Formula  Space group  System  Theory  Remark  Result  observed
Mg  Fm-3m  -  DFT-r2SCAN  -  elastic constant C44 29.80 GPa; Poisson's ratio (Hill average) 0.318; longitudinal speed of sound in a polycrystal 5.855 km/s; transverse speed of sound in a polycrystal 3.024 km/s; elastic Debye temperature 356.7 K  Mg (P63/mmc): Poisson's ratio = 0.29 (polycrystal, 295 K), longitudinal speed of sound = 5.77 km/s (polycrystal, 295 K), transverse speed of sound = 3050 m/s (mean value); Mg (hcp, P63/mmc): Debye temperature = 405 K
rhombohedral MgZnHf2O6  #146  (0001) in-plane biaxial strain of -1.6%  DFT-r2SCAN  -  mean in-plane stress, positive in tension -6.666 GPa  -
orthorhombic Sc2Ru3Cu3C2  #47  -  DFT-PBE  -  volume 13.2 Å³ per atom  -
zinc-blende SiSn  -  -  GFN1-xTB (tight binding)  -  shear modulus (Hill average) 24.27 GPa; Young's modulus (Hill average) 64.62 GPa; energy relative to the P3m1 structure 48.48 meV/atom; Poisson's ratio (Hill average) 0.331; Vickers hardness (empirical estimate) 3.665 GPa; longitudinal speed of sound in a polycrystal 4.653 km/s  -
CaHF  F-43m  -  DFT-PBEsol  without LO-TO splitting  highest zone-center phonon frequency 899 cm⁻¹  -
orthorhombic InGa2As3  #44  -  DFT-PBE  without LO-TO splitting  highest zone-center phonon frequency 245 cm⁻¹  -
α-Si3N4  P31c  +2.4% biaxial strain in the (11-20) plane  DFT-PBE  -  calculated smallest direct gap 4.567 eV  unstrained Si3N4 (P31c): optical gap = 5.6 eV (powder, diffuse reflectance edge)
HfGe2N4  R3m  -  PET-MAD-S 1.6 (machine-learned potential)  -  formation energy -0.54 eV per atom  -